Simulation summary

Task: estimate the r²SCAN result for Sc3O [R-3m].
Answer: formation energy -1.5 eV atom⁻¹

Q: What does r²SCAN give for B12 Ce1 In9 O36 Sc2 [P3, trigonal] (remark: the magnetic order is undecided)?
A: The max. atomic moment is 0.96 μ_B, the magnetisation μ0M is 0.02 T and the FM stabilisation energy against the most favourable competing order is 0.0 meV per magnetic atom.

Experiment gives RuGe (P213) a band gap of 0.15 eV (B20 cubic, ceramic, electrical resistivity).
Task: estimate the r2SCANh result for FeSi-type RuGe.
Answer: calculated energy band gap 0.6 eV

Q: What does r²SCAN give for a Cu1 Ge1 Ni1(11-20) slab [P63/mmc, hexagonal] (without spin polarization)?
A: The workfunction is 4.8 eV.

Q: What does PBEsol give for a Ca2 Ni1 Si3(113) slab [Fddd, orthorhombic] (without spin polarization)?
A: The surface energy σ is 1.2 J/m².

Task: estimate the DD-r2SCANH with spin-orbit coupling result for Al2 In1 Sb3 [P63mc, hexagonal].
Answer: calculated energy band gap 1.2 eV

Task: estimate the r²SCAN result for ZnGeTeO6 [P312].
Answer: volume per atom 11 A^3/atom

Q: What does the study of doping limits (r2SCAN+rVV10, against HSE06's band edges) give for Cd2 Ge1 Se3 Te1 [P1, triclinic]?
A: The EF − EV at the p-type doping limit is 0.24 eV and the n-type doping limit (E_CBM − EF) is 0.05 eV.

Q: What does r2SCAN+D4 give for O11 V2 W2 [P-1, triclinic]?
A: The ΔE vs. competing phases is 19 meV/atom.

Q: What does PBEsol give for a (10-13) slab of Sc2C (discandium carbide) [P-3m1, trigonal]?
A: The workfunction is 3.0 eV.

Task: estimate the r²SCAN result for F30 Ge1 Hf1 Mg4 Sn4 [P-1, triclinic].
Answer: STH binding energy 1.84 eV and STH level depth 3.55 eV

Q: What does r²SCAN give for Cs1 N18 Sc2 Si6 W6 [C2/m, monoclinic]?
A: The volume per atom is 13 A^3/atom.